DFT results

- trigonal CdSiBi₂ in P3m1: PBE (remark: doubtful: it includes the strain energy of another functional's geometry) energy of formation 0.33 eV/atom
- trigonal BiGe₂SbTe₅ in P3m1: rVV10 energy of formation -0.14 eV/atom
- trigonal HgZnSeTe in P3m1: PBEsol energy of formation -0.32 eV/atom
- hexagonal GeHfO₄ in P6̄m2: PBEsol energy of formation -2.42 eV/atom
- Mg5Hg in P2/m: PET-OMat-S (machine-learned potential) energy of formation -0.07 eV/atom
- monoclinic ScInAlN₃ in Cm, Cm-type order, 29% pairs of dissimilar atoms: PET-MAD-S 1.6+D3(BJ) (machine-learned potential) energy of formation -1.26 eV/atom
- tetragonal K₃TaO₈ in I4̄2m: PBE (remark: doubtful: it includes the strain energy of another functional's geometry) energy of formation -1.40 eV/atom
- Cu3Au-type Ni₃Mn: TPSS energy of formation -0.12 eV/atom
- trigonal Pd₂CuSn in P3m1: PET-OMat-S (machine-learned potential) energy of formation 0.00 eV/atom
- tetragonal ordered In₀.₂₅Ga₀.₇₅Sb in I4̄2m, Fmm2-type ordering: PBEsol energy of formation -0.10 eV/atom
- alpha-GaHO₂: PBEsol (remark: doubtful: it includes the strain energy of another functional's geometry) energy of formation -1.66 eV/atom; vs experiment: formation enthalpy = -705.1 kJ/mol (powder, from solubility measurements and heat-capacity entropy)
- tetragonal GeSb₂Te₄ in I4̄m2: PBEsol energy of formation -0.01 eV/atom; vs experiment: GeSb2Te4 (layered tetradymite-like, R-3m): formation enthalpy = -79.14 kJ/mol (298 K, silver-saturated, extrapolated from 455-505 K, EMF of galvanic cells)
- tetragonal ZrWN₂ in P4/mmm: PET-OMat-S (machine-learned potential) energy of formation -0.80 eV/atom
- tetragonal ScGa₂AlN₄ in P4̄2m: revTPSS energy of formation -0.93 eV/atom
- hexagonal CoPdSi in P6̄2m, ferromagnetic configuration: r2SCAN (remark: doubtful: it includes the strain energy of another functional's geometry) energy of formation -0.43 eV/atom
- NbZrCN in P4/mmm: PET-OMAD-S (machine-learned potential) energy of formation -1.26 eV/atom